formula & symmetry & case & method & remark & result & experimental value \\
\hline
trigonal ordered GaTe0.5Se0.5 & #156 & - & BEEF-vdW & - & ΔE_f -0.5 eV/atom & - \\
cubic Mg-Mn-Rh compound MgMnRh2 & #225 & keeping the MgTaRh2 lattice & BLYP & - & average DOS within approximately ±0.2 eV of the Fermi level 1.072 states/eV per atom; mean Fermi velocity ⟨v_F⟩ 2.740 10⁵ m/s; spin polarization near E_F 51.64 %; maximum local spin moment 3.870 μ_B & - \\
rhombohedral ZrTe2 (zirconium telluride) & #166 & - & rev-vdW-DF2 & - & cell volume per atom 31 Å^3/atom & - \\
B2 TiAu & Pm-3m & - & r2SCAN & - & average DOS within approximately ±0.2 eV of the Fermi level 0.787 states/eV per atom; mean Fermi velocity ⟨v_F⟩ 3.583 10⁵ m/s; spin polarization near E_F 20.43 %; maximum local spin moment 0.830 μ_B & TiAu (Pmma): ordered moment = 0.15 μB (for Ti, at 2 K, by neutron diffraction, on a polycrystal) \\
triclinic C16H22Br6F2As2Sn & #2 & - & DD-PBE0 & - & calculated E_g^dir 3.656 eV & - \\
orthorhombic C2H10N2O5 & #18 & at p = 8 GPa & LAK & doubtful & harmonic average of the effective mass of holes over crystal directions 2.447 m0 & - \\
Ni3Si4 & C2/m & +2.4% biaxial strain in the (010) plane, other dimensions held & r2SCAN & - & average DOS within approximately ±0.2 eV of the Fermi level 0.323 states/eV per atom; strain energy E_s 16.82 meV atom⁻¹; direction-averaged in-plane stress σ_ip (positive for tension) 8.571 GPa & - \\
TiNBr & R-3m & +0.75% biaxial strain in the (0001) plane & GW (G0W0@HSE06) & - & calculated E_g^dir 2.560 eV & - \\
rhombohedral TlAgMnSnCl6 & #146 & keeping the TlAgMnSnBr6 lattice & r2SCAN & - & maximum local spin moment 4.540 μ_B; 50th-percentile optical transition energy 6.795 eV & - \\
kesterite Cu2ZnGeS4 & #82 & -3% uniaxial deformation along [110] & HSE06 & - & calculated energy band gap 2.0 eV & unstrained Cu2ZnGeS4 (kesterite, I-4): band gap = 1.85 eV (direct) \\
CdSiBr6 & R-3 & - & AM05 & - & cell volume per atom 27 Å^3/atom & - \\
orthorhombic UFeS3 (uranium iron sulfide) & #63 & - & PBEsol+SOC & - & net magnetization 0.4 Bohr magnetons per atom & - \\
orthorhombic Sr-Li-Pd compound SrLi2Pd & #63 & - & HSE06 & - & bulk modulus K 26 GPa & - \\
trigonal CsGaCdCl6 (cesium gallium cadmium chloride) & #149 & - & HSE06 & doubtful & harmonic average of the effective mass of holes over crystal directions 3.300 m0 & - \\
cubic ordered Si0.75Sn0.25 & #225 & - & PBEsol & - & cell volume per atom 18 Å^3/atom & - \\
cubic ordered Sr0.25Ca0.75Po & #221 & - & vdW-DF-C09 & - & softest optical mode frequency at q = 0 (negative if unstable) 37.14 1/cm & - \\
rhombohedral CaAl2ZrO6 (calcium aluminum zirconium oxide) & #155 & - & r2SCAN+rVV10 & - & ΔE_f -3.4 eV/atom & - \\
orthorhombic Co-Rh-Pt-Ni compound CoRhPtNi & #47 & - & OFR2 & - & average DOS within approximately ±0.2 eV of the Fermi level 0.997 states/eV per atom; mean Fermi velocity ⟨v_F⟩ 3.607 10⁵ m/s; spin polarization near E_F -33.51 %; maximum local spin moment 2.000 μ_B & - \\
tetragonal InGa2AlP4 (indium gallium aluminum phosphide) & #82 & - & MACE-MPA-0 (machine-learned potential) & - & cell volume per atom 22 Å^3/atom & - \\
monoclinic CuNiO2 (copper nickel oxide) & #12 & magnetic configuration: parallel & SOGGA & - & cell volume per atom 9 Å^3/atom & - \\
Ni2AgPb & Fm-3m & - & MACE-MPA-0 (machine-learned potential) & - & ΔE_f 0.2 eV/atom & - \\
Ca2Au4Zn3Ga & P-4m2 & -1.5% uniaxial strain along [110] & r2SCAN & - & strain energy E_s 0.712 meV atom⁻¹; uniaxial tensile stress (negative in compression) -0.786 GPa & - \\
YCoNiAs2 & P4/nmm & - & r2SCAN & - & average DOS within approximately ±0.2 eV of the Fermi level 0.452 states/eV per atom & - \\
VAgCd2 & P4/mmm & - & r2SCAN & - & crystallographic density D_x 8.503 g/cm³; avg. NN distance r_NN 2.962 Å; a 4.274 Å; length of lattice vector c 4.102 Å; Ag-site bond length averaged over the 12 nearest neighbours 2.982 Å & - \\
monoclinic Co-Pd compound Co8Pd3 & #12 & - & PBEsol & - & ΔE_f 0.1 eV/atom & - \\
tetragonal Ti-Mo-Co compound TiMoCo6 & #123 & P4/mmm atomic arrangement with 33% mixed pairs & r2SCAN & - & crystallographic density D_x 9.256 g/cm³; avg. NN distance r_NN 2.497 Å & - \\
rhombohedral KHgN3O6 & #146 & - & r2SCAN & - & elastic stiffness coefficient c13 24.21 GPa; elastic stiffness coefficient c33 30.85 GPa; elastic stiffness coefficient c44 13.24 GPa; ν_VRH 0.374; aggregate compressional wave velocity V_P 3.131 km/s; speed of sound (shear waves, polycrystal) 1.403 km/s & - \\
tetragonal Ag-Mn-Bi compound AgMnBi & #129 & - & TASK & - & net magnetization 0.0 Bohr magnetons per atom & - \\
tetragonal Ba2OPo & #129 & - & PET-MAD-S 1.6 (machine-learned potential) & - & bulk modulus K 40 GPa & - \\
rhombohedral ordered PbS0.25Te0.75 & #166 & (0001) in-plane biaxial strain of -3% & PET-MAD-S 1.6 (machine-learned potential) & - & strain energy E_s 10.11 meV atom⁻¹; direction-averaged in-plane stress σ_ip (positive for tension) -1.643 GPa & - \\
rhombohedral InGa3BP5 & #160 & -2.25% biaxial (11-20) strain at constant perpendicular cell length & evGW0@r2SCAN & - & calculated E_g^dir 0.941 eV & - \\
MgGeAs2 & I-42d & - & HSE06 & - & cell volume per atom 25 Å^3/atom & - \\